DFT results

Calculations on FeSi-type cobalt monosilicide (biaxially strained by +3% in the (001) plane) with GFN1-xTB (tight binding) yield a strain energy per atom of 19.72 meV/atom and a mean in-plane stress (negative in compression) of 8.511 GPa.

With GGA-PBEsol, we obtain for Ga3AlO6 in R3 (+1.6% biaxial strain in the (0001) plane) a volume per atom of 10 A^3/atom.

With GGA-PBEsol, we obtain for ordered Ga0.75Al0.25N in Pm (biaxially strained by -1.5% in the (001) plane) a volume per atom of 11 A^3/atom.

With rev-vdW-DF2, we obtain for a 2D sheet of GeSb2S4 (in-plane strain: +0.5%, biaxial) (remark: doubtful) a VBM depth below vacuum of 6.2 eV.

Calculations on wurtzite AlAs in P63mc (+1.2% biaxial strain in the (10-10) plane) with r²SCAN yield a volume per atom of 23 A^3/atom. In the lab, unstrained AlAs (F-43m) shows a volume of 22.67 Å³/atom (diffraction).

With r²SCAN, we obtain for the nickel silver tin antimonide NiAg11Sn3Sb in Pm (biaxially strained by -3% in the (100) plane, cell otherwise fixed) an electronic density of states near the Fermi level (within about 0.4 eV) of 0.289 states/eV per atom, a strain energy per atom of 23.60 meV/atom and a mean in-plane stress (negative in compression) of -7.404 GPa.

With optB88-vdW, we obtain for hexagonal boron nitride a volume per atom of 9 A^3/atom. When it is measured, the volume is 9.04 Å³/atom (diffraction).

Calculations on the sodium niobium sulfide NaNbS2 in P6_3/mmc with HSE06@PBE yield a theoretical direct band gap of 1.852 eV.